First-principles data

r²SCAN predicts that In3Al5O12 [Ia-3d] (temperature: 300) has a lattice thermal conductivity along the most conductive direction at 300 K (BTE, r2SCAN) of 3.38 W/(m K), an isotopically pure average lattice thermal conductivity at 300 K (r2SCAN, BTE) of 3.57 W/(m K), a τ_4ph⁻¹/τ_tot⁻¹ for heat-carrying modes (r2SCAN-BTE, T = 300 K) of 5.8 %, a MFP below which phonons contribute 50% of κ_lat at 300 K (r²SCAN, BTE) of 31.9 nm, a lattice thermal conductivity along the a axis at 300 K from the Boltzmann transport equation with r2SCAN of 3.38 W/(m K) and a κL along b at 300 K (r2SCAN, phonon BTE) of 3.38 W/(m K).
r²SCAN+rVV10 gives Lu4Bi3 [I-43d] a mass per unit volume of 11.44 g cm⁻³, an energy relative to competing phases of 79 meV/atom, an atomisation energy per atom of 4.41 eV atom⁻¹ and an electronic DOS g(EF) of 0.47 per eV per atom.
r²SCAN+rVV10 predicts that Cu2HfTe3 [C2/m] has a rigidity modulus of 28 GPa and an E of 72 GPa.
r²SCAN gives Sc2Ti2O7 [Cm] a mass per unit volume of 3.65 g cm⁻³ and an atomisation energy per atom of 6.89 eV atom⁻¹.
HSE06 predicts that LuN [Fm-3m] (temperature: 300) has a phonon thermal conductivity in the direction of highest conductivity at 300 K from HSE06 Boltzmann transport calculations of 30.40 W/(m K), an average lattice thermal conductivity without isotope scattering at 300 K from the Boltzmann transport equation using HSE06 of 30.42 W/(m K), a 4ph share of the total scattering rate of heat-carrying phonons at 300 K (HSE06 phonon BTE) of 12.6 %, a cutoff MFP giving half of the total lattice thermal conductivity at 300 K by the BTE with the HSE06 hybrid functional of 44.3 nm, a lattice thermal conductivity along the a axis at 300 K from the Boltzmann transport equation with HSE06 of 30.40 W/(m K) and a bb component of the lattice thermal conductivity tensor at 300 K (BTE with HSE06 force constants) of 30.40 W/(m K).
r²SCAN+rVV10 predicts that GeSiC2 [P-4m2] has a rigidity modulus of 181 GPa and an E of 422 GPa.
r²SCAN gives Ti7Cd3C4 [R-3m] a ρph(300 K) along the most conductive axis of 23.67 μΩ-cm.
HSE06 with independent particles, at long wavelengths gives Ba3LaSb3 [R3c] (wavelength: 365) a n(0) (HSE06, IPA) of 3.24 and a long-wavelength birefringence in the independent-particle approximation with HSE06 bands of 0.054.
r²SCAN+rVV10 gives α-sodium azide an atomic volume of 13.5 Å^3/atom.
r²SCAN gives Mo3Tc2Si3 [P63/mcm] an atomic volume of 13.9 Å^3/atom.
r²SCAN+rVV10 gives Ca2HfSnN4 [C2/m] an E_f of -1.25 eV atom⁻¹.
r²SCAN+rVV10, from the Fermi surface gives Sm3Ni6Sb5 [P21/m] a mean plasma frequency of 2.77 eV.
HSE06 predicts that calcium metagermanate perovskite [Pnma] has an E_f of -2.30 eV atom⁻¹. Experiment gives CaGeO3 (P-1) a formation enthalpy of -1280 kJ/mol (298 K, thermochemical tables).
r²SCAN predicts that Cd2Te3O8 [C2/c] has an atomic volume of 17.5 Å^3/atom.
strained cells' levels (r²SCAN, without spin-orbit coupling) gives HgZnSe2 [Pna21] (temperature: 900, bands: hse06, carriers: electrons, doping: 19) an electron DP constant of 5.2 eV.
r²SCAN predicts that the (10-11) surface plane of BaLa4Si3O13 [P63] has a specific surface energy of 1.15 J m⁻².